DFT results

| crystal | space group | system | theory | remark | result | lab value |
|---|---|---|---|---|---|---|
| Fe6Co | - | (11-20) film, about 10 Å thick ({321} on the underlying cubic axes), with Mn for the outermost Fe | PBEsol | - | average nearest-neighbour interatomic distance 2.391 angstrom; distance between the outermost atomic planes 9.628 angstrom; substituent–host NN distance in the slab 2.373 angstrom | - |
| In2AlAs3 | P6_3mc | Zn_In (site 1 of 2), 1 in 16 | r²SCAN | - | cell parameter a 4.180 angstrom; c-axis lattice parameter 20.79 angstrom; ⟨dNN⟩ (dopant site, 4-fold coordination) 2.469 angstrom; ΔV_atom/V_atom -1.153 % | - |
| Ag2SO3 | P21/c | Sb substituting for S, 1 in 8 | HSE06 | - | theoretical widest band gap in the vicinity of the Fermi level 2.359 eV; theoretical energy gap between occupied and unoccupied states 1.109 eV; net spin magnetisation per cell 1 μ_B; max. atomic spin moment ms 0.270 μ_B | undoped Ag2SO3 (P21/c): optical gap 3.31 eV (powder, UV-vis diffuse reflectance) |
| CaPt4Si2 | P4_2/mnm | Na_Ca, 1 in 4 | HSE06 | - | electronic DOS in a window of about ±0.4 eV centered on the Fermi energy 0.300 states/eV per atom | - |
| Zr8Zn4In3Ga | Immm | - | SOGGA | doubtful: it includes the strain energy of another functional's geometry | energy of mixing ΔE_mix (reference states: Zr2ZnIn and Zr2ZnGa, both in space group I4/mmm) 1.842 meV/atom | - |
| MgCdZn6S8 | P-42m | neutral S vacancy (next to 1 Mg and 3 Zn), 32-atom cell, from the pure elements | LDA | doubtful: it includes the strain energy of another functional's geometry | E_f 4.34 eV | - |
| Co3Ag2Al3 | C2 | neutral Al-on-Ag antisite (next to 2 Ag, 6 Al and 4 Co), 32-atom cell | PBEsol | - | electronic DOS in a window of about ±0.4 eV centered on the Fermi energy 0.904 states/eV per atom; degree of spin polarisation around EF -49.91 %; net spin magnetisation per cell 10.24 μ_B; max. atomic spin moment ms 1.190 μ_B | - |
| CdSn2S3 | Imm2 | - | LDA | doubtful | lowest optical phonon frequency at Γ (imaginary shown as negative) 33.71 cm⁻¹ | - |
| NaNiAsO4 | P-1 | neutral Va_As, 42-atom cell | PBEsol | doubtful: the moment doesn't fit the electron count, so bands are partly filled on this k-mesh | net spin magnetisation per cell 12.79 μ_B; max. atomic spin moment ms 1.590 μ_B | - |
| Zr2TiSiO8 | Cmm2 | neutral Va_Ti, 48-atom cell | WC | - | theoretical energy gap between occupied and unoccupied states 0.000 eV | - |
| SrAg2InGa | Imm2 | (010) facet, 8.9 Å film | HSE06 | doubtful | electronic DOS in a window of about ±0.2 eV centered on the Fermi energy 0.306 states/eV per atom | - |
| Y2C | Fd-3m | (001) surface, 12.8 Å film | HSE06 | - | work function 2.84 eV | Y2C (R-3m): work function 2.9 eV (polycrystal, photoelectron spectroscopy) |
| CsRb3Au4 | R-3m | (11-20) facet, 11.5 Å film | optPBE-vdW | doubtful: it includes the strain energy of another functional's geometry | surface energy 0.26 J m-2 | - |
| Hf2Al | I4/mcm | (100) facet, 13.5 Å film | PBEsol | - | surface energy 2.17 J m-2 | - |
| tellurium disulfide | C2 | 2D sheet, 2 layers | HSE06+D3 | - | average nearest-neighbour interatomic distance 2.175 angstrom; distance between the outermost atomic planes 5.865 angstrom; average spacing between neighboring layers 4.326 angstrom | - |
| SrMnSi | P4/nmm | - | PBEsol+SOC | - | magnetic moment per atom 0.73 μB/atom | - |